First-principles data

crystal & space group & system & lab value & theory & V/N [Å³/atom] \\
\hline
NiSe2 & P63mc & - & NiSe2 (Pa-3): volume 17.67 Å³/atom (diffraction) & r²SCAN+rVV10 & 18.6 \\
HfMo$_{5}$ & Cmmm & - & - & r²SCAN+rVV10 & 16.2 \\
La$_{5}$OsSe$_{4}$ & I4/m & - & - & HSE06 & 28.8 \\
YSc$_{2}$GaN$_{4}$ & Pmmm & - & - & GGA-PBEsol & 11.6 \\
GaIn5As3Sb3 & Pmm2 & +2.4% uniaxial strain along [100] & - & N12 & 30.7 \\
In$_{2}$AlGaS$_{4}$ & C2 & - & - & PET-OMat-S (machine-learned potential) & 26.3 \\
BT2 & C2/m & at p = 4 GPa & BaTi2O5 (C2/m) at ambient pressure: volume 12.68 Å³/atom (diffraction) & r²SCAN & 12.4 \\
ScNb$_{2}$O$_{6}$ & P2$_{1}$ & ε_[100] = +2%, uniaxial & - & r²SCAN & 12.0 \\
CaO6Br2 & C2/c & - & - & TM & 14.7 \\
copper cadmium tin sulphide & Fmm2 & - & - & GGA-PBEsol & 20.7 \\
B$_{2}$Cl$_{3}$I$_{3}$ & P$\bar{6}$ & at p = 1 GPa & - & HSE06+D3 & 32.8 \\
Mn$_{4}$PtPd$_{2}$Ni$_{3}$ & P4mm & - & - & GGA-PBEsol & 12.9 \\